Simulation summary

Compound  Symmetry  Case  Theory  Result  measured
orthorhombic In₂AlN₃  Cmc2₁  -  PW91  calculated direct gap Eg,dir 0.892 eV  -
tetragonal YTaO₄  P-4m2  at 6 gigapascals  MACE-MPA-0 (machine-learned potential)  average volume per atom 11.3 Å³ per atom  YTaO4 (P2/c) at ambient pressure: volume 12.25 Å³/atom (diffraction)